Computed values

We ran r²SCAN+rVV10 on Al$_2$Zn$_3$Sb$_2$Te$_3$ [No. 5] and found that its average volume per atom is 28.6 A^3/atom.
When SbAsTeSe$_2$ [No. 160] is calculated with HSE06+D3, the magnetic moment per atom is 0.00 μB/atom.
When WO$_2$Cl$_2$ [No. 62] is calculated with r²SCAN+rVV10, the K$_0$ is 33 GPa.
We ran DFT-r2SCAN on Re2Fe3Si [P63/mmc] and found that its calculated bandgap is 0.00 eV.
When KNaO [P63/mmc] is calculated with DFT-r2SCAN, the average volume per atom is 16.8 A^3/atom.
We ran DFT-r2SCAN on LaIn2 [Imma] and found that its average volume per atom is 28.4 A^3/atom.
When Cr$_3$Al$_2$LiO$_8$ [No. 160] (element: Li) is calculated with r²SCAN+U, the energy above hull after full Li removal is 128 meV atom⁻¹.
When Pb$_2$AgTlF$_6$ [No. 164] is calculated with DFT-PBEsol, the magnetic moment per atom is 0.00 μB/atom.
When EuCO3 [R32] is calculated with r²SCAN+rVV10, the average volume per atom is 14.1 A^3/atom.
We ran r²SCAN+rVV10 on NiO$_2$ [No. 205] and found that its largest site-resolved magnetic moment is 1.59 μ_B, its spontaneous magnetization is 0.00 T and its energy of the lowest non-ferromagnetic order relative to the ferromagnetic state is -28.7 meV per magnetic atom.
When Ni$_2$Te$_2$BrCl [No. 25] is calculated with r²SCAN+rVV10, the calculated density is 6.03 g cm⁻³, the decomposition energy ΔE$_d$ (compound minus competing phases) is 120 meV atom⁻¹, the crystal binding energy relative to isolated atoms is 3.40 eV/atom and the total density of states (TDOS) at E$_F$ is 0.38 per eV per atom.
When VCrCoO$_5$ [No. 15] is calculated with DFT-HSE06, the average volume per atom is 11.8 A^3/atom.
In experiments on BP (F-43m), the formation enthalpy is -27.6 kcal/mol, or -0.598 eV/atom (cubic, 298 K). We ran r²SCAN+rVV10 on cubic BP and found that its formation enthalpy is -0.49 eV/atom.
As measured, MnTiO3 (R-3) has a volume of 10.89 Å³/atom (diffraction). We ran DFT-r2SCAN on pyrophanite (MnTiO3) [R-3] and found that its average volume per atom is 10.7 A^3/atom.
We ran DFT-r2SCAN on ZnY$_2$Se$_4$ spinel and found that its magnetic moment per atom is 0.00 μB/atom.
We ran DFT-r2SCAN on BeYbSi [No. 194] and found that its G-modulus is 71 GPa and its Young's modulus of elasticity is 163 GPa.
We ran r²SCAN+rVV10 on FeNi$_2$Cl$_7$ [No. 1] (remark: the magnetic order is undecided) and found that its largest site-resolved magnetic moment is 3.89 μ_B, its spontaneous magnetization is 0.06 T and its energy of the lowest non-ferromagnetic order relative to the ferromagnetic state is -14 meV per magnetic atom.
Experimentally, CuGaO2 (R-3m) has a volume of 11.32 Å³/atom (diffraction). When delafossite CuGaO2 [R-3m] is calculated with DFT-HSE06, the average volume per atom is 11.0 A^3/atom.
When AlZn$_3$Mn$_4$ [No. 229] is calculated with DFT-r2SCAN, the formation enthalpy is -0.13 eV/atom.
We ran DFT-HSE06 on RbOH [No. 99] and found that its calculated lowest direct bandgap is 5.66 eV.
We ran DFT-HSE06 on InYCs$_2$Cl$_6$ [No. 225] and found that its calculated bandgap is 3.96 eV.
When CoI$_6$ [No. 88] is calculated with r²SCAN+U+rVV10, the calculated density is 4.34 g cm⁻³.
We ran DFT-r2SCAN on FeNiF$_7$ [No. 2] and found that its largest site-resolved magnetic moment is 3.05 μ_B, its spontaneous magnetization is 0.00 T and its energy of the lowest non-ferromagnetic order relative to the ferromagnetic state is -8 meV per magnetic atom.
When NiSrGe [No. 194] is calculated with DFT-r2SCAN, the formation enthalpy is -0.46 eV/atom.